DFT results

compound & space group & case & method & remark & result & measured \\
\hline
Mn3 Rh1 & Pm$\bar{3}$m, No. 221 & - & PET-OMat-S (machine-learned potential) & - & cell volume per atom 13 Å^3/atom & - \\
C1 Mg1 N2 & C2/m, No. 12 & - & r²SCAN50 & - & theoretical E$_{gap}$ 8.0 eV & - \\
LaAlBr6 & Fm-3m & - & r2SCAN & without LO-TO splitting & highest phonon wavenumber at q = 0 (without LO–TO splitting) 257 1/cm & - \\
Al1 Cu1 Ti1 & Imma, No. 74 & - & BEEF-vdW & - & cell volume per atom 15 Å^3/atom & - \\
Cd1 Cu2 Pb1 S1 Te3 & Cm, No. 8 & - & r²SCAN+rVV10 & - & theoretical E$_{gap}$ 0.0 eV & - \\
Ge2 Hf1 N8 Si3 & R$\bar{3}$m, No. 166 & - & GLLB-SC & - & reciprocal of the direction-averaged inverse hole effective mass 0.585 m₀ & - \\
Al2 Ga1 N3 & P6$_3$mc, No. 186 & pressurized to 4 GPa & HSE06 & - & theoretical E$_g$ (direct) 4.738 eV & Al2 Ga1 N3 (alloy, P63mc): band gap = 4.87 eV (film, optical transmittance and reflectance) \\
LiAlCl4 & I-4 & - & HSE06 & - & enthalpy of formation -1.8 eV atom⁻¹ & - \\